hybrid DFT (HSE06) run on chalcostibite copper antimony disulphide, (100) plane strained biaxially by -1.2% finished: calculated lowest direct bandgap = 1.718 eV; vs measured: unstrained CuSbS2 (Pnma): smallest direct gap 1.45 eV (powder, diffuse reflectance)
AM05 run on CaNiCu2 (space group R3m, #160) finished: V/N = 17 Å³ per atom
PBEsol+U+D4 run on BaMgOS (space group P6_3mc, #186) finished: calculated band gap = 3.3 eV
DFT (PBEsol) run on BaCa2O3 (space group Immm, #71) finished: shear modulus (VRH average) = 53.17 GPa, Young's modulus (Voigt–Reuss–Hill average) = 134.5 GPa, VRH Poisson's ratio = 0.265, speed of sound (longitudinal, polycrystalline) = 6.025 km s⁻¹, transverse elastic wave velocity in the polycrystal = 3.405 km s⁻¹
DFT (r2SCAN) run on Sr2CaAl3 (space group P4/mmm), on the lattice of Sr2CaMg3 finished: ρλ product along [001] = 20.37 10⁻¹⁶ Ω m²
HSE12 run on Mg4Hg2Se4TeS (space group Cm, #8) finished: V/N = 28 Å³ per atom
DFT (r2SCAN) run on Sr6ZrO8 (space group Fm-3m, #225), at 2 GPa finished: lowest optical-branch frequency at the BZ center (negative for an imaginary mode) = 72.81 1/cm, orientation-averaged phonon thermal conductivity at 300 K = 6.109 W m⁻¹ K⁻¹, direction-averaged lattice contribution to the thermal conductivity at 300 K with every element isotopically pure = 6.129 W m⁻¹ K⁻¹
SCAN run on Co2B (space group I4/mcm) finished: total magnetic moment per atom = 0.9 Bohr magnetons per atom; vs measured: net moment 0.54 μB/atom (at a low temperature, by magnetometry, on a single crystal)
DFT-LDA run on ordered Na0.5Li1.5O (space group Pn-3m, #224) (remark: doubtful: the cell and its end members may not have kept one structure) finished: formation energy referenced to the Fm-3m phases of Li2O and Na2O = 135.5 meV/atom
DFT (r2SCAN) run on Mg5ZnO6 (space group P2/m, #10) finished: V/N = 9 Å³ per atom
DFT (PBEsol) run on W2Co6Al3Cu (space group I4mm, #107) finished: density of electronic states g(E) within roughly 0.4 eV on either side of the Fermi level = 0.770 states/eV per atom, shear modulus (VRH average) = 124.6 GPa, Young's modulus (Voigt–Reuss–Hill average) = 316.6 GPa, Γ-point frequency of the computational cell's topmost phonon branch = 423.2 1/cm, formation energy referenced to the P4/mmm phases of WCo3Al2 and WCo3Cu2 = -6.293 meV/atom, VRH Poisson's ratio = 0.270
DD-PBE0 run on wurtzite AlAs (space group P63mc), -3.6% uniaxial strain along [0001], other dimensions held finished: calculated lowest direct bandgap = 2.030 eV; vs measured: unstrained AlAs (F-43m): smallest direct gap 3.13 eV